Computed values

formula	symmetry	case	theory	remark	result	experiment
beta-quartz silica	-	-	GGA-PBE	-	computed lowest direct band-gap energy E_dir 6.028 eV	SiO2 (P42/mnm): optical gap 8.75 eV (single crystal, 290 K, optical absorption threshold)
RbYS2	R-3m, No. 166	-1% biaxial strain in the (11-20) plane	HSE06@PBE	-	computed band gap 3.35 eV	RbYS2 (R-3m): band gap 4.04 eV (doped, band edge in photoluminescence excitation)
NbW2	Fmmm	-	GGA-PBE	-	volume per atom 16.7 Å^3/atom	-
In3P2As	I-4m2	-	GGA-PBE	-	Voigt–Reuss–Hill shear modulus 28.60 GPa; VRH-averaged elastic modulus E 73.05 GPa; elastic stiffness coefficient c11 98.95 GPa; elastic stiffness coefficient c12 23.38 GPa; elastic stiffness coefficient c13 41.86 GPa; elastic stiffness coefficient c33 79.47 GPa	-
Al2TeSe	R3m, No. 160	-	r2SCAN+D3(BJ)	doubtful	electron effective mass m* 0.44 mₑ	-
Ta5NbN6	Cm	-0.5% biaxial strain in the (010) plane	r²SCAN	-	volume per atom 11.3 Å^3/atom	-
PdAuSn2	P-3m1, No. 164	-1% uniaxial strain along [0001]	GGA-PBEsol	-	volume per atom 20.9 Å^3/atom	-
SnGe2SiO8	Imm2, No. 44	-	DFT-LDA	-	computed band gap 1.84 eV	-
TiSiC2	P63mc	+1% biaxial strain in the (0001) plane	GGA-PBE	-	volume per atom 12.0 Å^3/atom	-
Ga2Al3As4Sb	R3m, No. 160	-	PET-OMat-S (machine-learned potential)	-	volume per atom 24.9 Å^3/atom	-
CuAu-ordered GaAlN2	-	-	DFT-LDA	-	energy difference ΔE with respect to the R3m phase -5.90 meV atom⁻¹	-
AgIn	R-3m, No. 166	-	GGA-PBEsol	-	density 9.207 g cm⁻³; mean nearest-neighbour distance 2.927 Å; a-axis lattice constant 3.194 Å; lattice parameter c 13.64 Å; average of the 12 shortest interatomic distances from the In site 3.060 Å	-
CdZn2O3	P3m1, No. 156	-	GGA-PBE	doubtful: the gap is so narrow that the bands may be crossed or inverted	computed band gap 0.10 eV	-
GeSi3	P-4m2, No. 115	-	GGA-PBEsol	-	softest optical mode frequency at q = 0 (negative if unstable) 115.5 1/cm	-
HfTiSi2	Pmc2_1, No. 26	-0.75% biaxial strain in the (001) plane	GGA-PBE	-	volume per atom 16.0 Å^3/atom	-
LiLaMo2O8	I-4, No. 82	at 8 GPa	GGA-PBE	doubtful	hole effective mass (harmonic mean over directions) 1.957 mₑ	-
paraelectric lithium niobate	-	at 10 GPa	HSE06@PBE	-	computed lowest direct band-gap energy E_dir 4.659 eV	LiNbO3 (R3c) at ambient pressure: smallest direct gap 3.8 eV (single crystal, optical absorption)
lead(II) oxide	P4/nmm, No. 129	-	rVV10	-	bulk modulus B 32 GPa	bulk modulus 23.1 GPa (powder, high-pressure X-ray diffraction)
BaCaZr2O6	Pmm2, No. 25	-	rigid-ion Morse (force field)	-	softest optical mode frequency at q = 0 (negative if unstable) -104.1 1/cm	-
Ni2InSn	Fm-3m, No. 225	-	PET-OMat-S (machine-learned potential)	-	Voigt–Reuss–Hill shear modulus 24.32 GPa; VRH-averaged elastic modulus E 68.10 GPa; elastic stiffness coefficient c11 138.1 GPa; elastic stiffness coefficient c12 101.3 GPa; elastic stiffness coefficient c44 29.28 GPa; Poisson's ratio νH in the Hill approximation 0.400	-
HfSSe	P3m1, No. 156	+2% biaxial strain in the (0001) plane, other dimensions held	HSE06@PBE	-	computed lowest direct band-gap energy E_dir 2.594 eV	-
ScZnInO4	R3m	-	GGA-PBE	-	enthalpy of formation -2.16 eV atom⁻¹	-
PtNi3Al4	Pm, No. 6	-	r²SCAN	doubtful: it includes the strain energy of another functional's geometry	enthalpy of formation -0.71 eV atom⁻¹	-
Fe2Pt3Pd3	P4mm, No. 99	-	EAM (force field)	-	elastic stiffness coefficient c44 95.67 GPa; Poisson's ratio νH in the Hill approximation 0.361; longitudinal wave speed cL in a polycrystal 4.622 km/s; S-wave velocity of the polycrystalline material 2.153 km/s; Debye temperature (elastic) 300.3 K	-